Simulation summary

1. Ru3Ti5 (space group P4/mmm): PBEsol density of states within about 0.2 eV of the Fermi level 0.700 states/eV per atom, shear modulus (Hill average) 97.10 GPa, Young's modulus (Hill average) 249.2 GPa, elastic constant C11 376.4 GPa, elastic constant C12 102.0 GPa, elastic constant C13 115.5 GPa
2. NiPtTi2Ge2 (space group R3m), -1% [0001] uniaxial strain: PBEsol energy relative to the unstrained cell 1.154 meV/atom, uniaxial stress, positive in tension -2.319 GPa
3. MoW2 (space group Cmmm): OFR2 density of states within about 0.2 eV of the Fermi level 0.487 states/eV per atom
4. AlZr2N3 (space group Immm): LDA density of states within about 0.2 eV of the Fermi level 0.250 states/eV per atom
5. CuAlCo (space group I4mm): PBEsol+SOC computed band gap 0.00 eV
6. RuCuSrGe2 (space group I-4m2): PBEsol+DMFT largest lasting moment of a d shell in the paramagnet 0.147 μB, largest instantaneous moment of a d shell 1.461 μB, mass enhancement of the quasiparticles 1.113
7. Ga3Al2BP6 (space group Pmm2): PBEsol volume 18.6 Å³ per atom
8. Mn3Al2Hf (space group P4/mmm): AM05 magnetic moment 1.23 μB per atom
9. Be3HgS2Se2 (space group Cmm2): PBEsol+D3(BJ) computed band gap 1.80 eV
10. Zn2Ni3CdMg2 (space group Immm): rev-vdW-DF2 density of states within about 0.2 eV of the Fermi level 0.343 states/eV per atom
11. Hg2Cd4SeTe5 (space group P3m1): PBEsol volume 33.3 Å³ per atom
12. Hg2Cd3SeTe4 (space group R3m): PET-OMat-S (machine-learned potential) (remark: without LO-TO splitting) highest zone-center phonon 168 cm⁻¹
13. YSn2N3 (space group I4/mmm): RPA@r2SCAN formation energy -0.20 eV per atom
14. TiHf2Hg (space group P4/mmm), in the MgHf2Ti lattice: PBEsol mean Fermi velocity 2.526 10⁵ m/s
15. Pb2CdI6 (space group P-31m), at 1.5 GPa: rVV10 volume 38.3 Å³ per atom
16. Pb2Si3C4Ge (space group R3m), at 6 gigapascals: SCAN density of states within about 0.2 eV of the Fermi level 0.103 states/eV per atom
17. CoKO2 (space group P4/nmm): B3LYP (remark: not the ground state) magnetic moment 1.00 μB per atom
18. ZnAs2Te (space group R3m): rev-vdW-DF2 volume 25.5 Å³ per atom
19. CuCo3NbTa (space group R3m), (0001) in-plane biaxial strain of -1.5%: HSE06 lowest optical phonon at the zone centre (negative if imaginary) -78.34 cm⁻¹
20. Zn2Au3 (space group C2/m): HSE06 density of states within about 0.4 eV of the Fermi level 0.211 states/eV per atom
21. Sb2SSeTe (space group P21/m): vdW-DF2 volume 33.6 Å³ per atom
22. PdRuTi4 (space group P4/mmm), (001) in-plane biaxial strain of -3%: PET-MAD-S 1.6 (machine-learned potential) (remark: without LO-TO splitting) highest zone-center phonon 319 cm⁻¹
23. CdS (space group R3m): PET-OMAD-S (machine-learned potential) volume 24.7 Å³ per atom; vs measured: CdS (F-43m): volume = 24.81 Å³/atom (diffraction)
24. Ag2BeGeSe4 (space group I-42m): r2SCAN+rVV10 (remark: doubtful: the gap is so narrow that the bands may be inverted) electron effective mass 0.08 electron masses